DFT results

| compound | symmetry | case | experiment | theory | remark | result |
|---|---|---|---|---|---|---|
| W2TiMoSe8 | Pmm2 | at 1 GPa | - | r²SCAN+D3(BJ) | - | distance from tungsten to the furthest atom in its first coordination sphere 2.531 Å; (V − V0)/V0 -2.135 % |
| CuAsCl4 | C2/m, No. 12 | - | - | PBE+D3(BJ) | - | volume 22.9 Å^3/atom |
| cubic cadmium(II) selenide | F-43m, No. 216 | - | CdSe (P63mc): volume 28.05 Å³/atom (diffraction) | PBE+D3(BJ) | - | volume 28.7 Å^3/atom |
| Rb4Au7Sn2 | R-3m | +2.25% biaxial strain in the (11-20) plane | - | PW91 | - | DOS within ~0.4 eV of EF 0.265 states/eV per atom |
| SnGaMg6 | P4/mmm, No. 123 | - | - | PBEsol | - | DOS within ~0.2 eV of EF 0.423 states/eV per atom |
| anti-CdI2-type ditantalum carbide | - | ε_biax = -2.4% in the (0001) plane | - | PBEsol | - | density of states at the Fermi energy 0.239 states/eV per atom; elastic strain energy 30.13 meV per atom; avg. in-plane stress (+ = tension) -15.19 GPa |
| PbAu2 | Fd-3m, No. 227 | ε_biax = +1.2% in the (110) plane | unstrained PbAu2 (Fd-3m): band gap 0 eV (a metal, no gap) | LDA (VWN) | - | calculated VBM–CBM gap 0.00 eV |
| V2W2Se3Te5 | P3m1, No. 156 | ferromagnetic (0001) planes stacked antiferromagnetically | - | LAK | - | calculated VBM–CBM gap 0.00 eV |
| AlGaIn2Se6 | R3, No. 146 | under uniaxial strain of +1.5% in the [0001] direction | - | SevenNet-l3i5 (machine-learned potential) | - | volume 24.4 Å^3/atom |
| Zr2CN | P4/mmm | +1.5% uniaxial strain along [001] | - | PBE | - | DOS within ~0.2 eV of EF 0.255 states/eV per atom; Fermi-surface average of vF 7.971 10⁵ m/s; elastic strain energy 3.833 meV per atom; σ (uniaxial, tension positive) 6.383 GPa |
| Tl3CdNa4 | P-4m2, No. 115 | - | - | revPBE | - | DOS within ~0.2 eV of EF 0.304 states/eV per atom |
| lead metastannate | Pm-3m, No. 221 | at a pressure of 20 GPa | - | CHGNet 0.3.0 (machine-learned potential) | - | speed of sound (longitudinal, polycrystalline) 5.830 km/s; polycrystalline transverse sound velocity 2.610 km/s; Debye temperature ΘD from the average sound velocity 375.8 K |
| PbTiSr2O6 | P4/mmm, No. 123 | - | - | PBE | - | volume 14.0 Å^3/atom |
| Sn2Ag3Au3 | Amm2, No. 38 | ε_biax = -2.4% in the (001) plane | - | PBE | - | distance from gold to the furthest atom in its first coordination sphere 3.138 Å; strain along the (001) plane normal 3.623 % |
| lonsdaleite (C) | P63/mmc | -3% biaxial strain in the (10-10) plane | - | RPBE | - | elastic strain energy 45.94 meV per atom; avg. in-plane stress (+ = tension) -41.80 GPa |
| Ti7CN6 | R-3m, No. 166 | under uniaxial strain of -1.2% in the [1-100] direction | - | r²SCAN | - | mean strain normal to the load axis 0.273 % |
| cadmium(II) chloride | Ibam, No. 72 | - | - | r²SCAN+rVV10 | - | harmonic mean of the directional hole effective masses 1.178 m₀ |
| NbV | P21/m, No. 11 | - | Nb0.5V0.5 (alloy, Im-3m): Debye temperature 305 K (calorimetric) | vdW-DF | - | polycrystalline transverse sound velocity 1.819 km/s; Debye temperature ΘD from the average sound velocity 242.0 K |
| ReSSe | R3m, No. 160 | - | - | rev-vdW-DF2 | - | incompressibility 48 GPa |
| Rb4Br3Cl | Im-3m, No. 229 | - | - | PBEsol | - | elastic stiffness constant C44 7.49 GPa; Poisson's ratio (Voigt–Reuss–Hill average) 0.259; speed of sound (longitudinal, polycrystalline) 2.823 km/s; polycrystalline transverse sound velocity 1.611 km/s; Debye temperature ΘD from the average sound velocity 166.5 K |
| antiperovskite SnCo3C | - | ε_biax = -2.4% in the (001) plane | - | PBE | - | density 9.268 g/cm^3; average nearest-neighbor distance 2.047 Å; d_min(Co–first shell) 1.875 Å; distance from cobalt to the furthest atom in its first coordination sphere 1.959 Å; strain along the (001) plane normal 1.948 % |
| PtCu3 | Pm-3m | - | - | r²SCAN | - | DOS within ~0.2 eV of EF 0.406 states/eV per atom; Fermi-surface average of vF 5.778 10⁵ m/s |
| lead metagermanate | R32, No. 155 | - | - | PBE | - | harmonic mean of the directional hole effective masses 0.802 m₀ |
| Hf2TiSe6 | R-3 | +2.4% uniaxial strain along [11-20] | - | LDA | doubtful | DOS within ~0.2 eV of EF 0.155 states/eV per atom |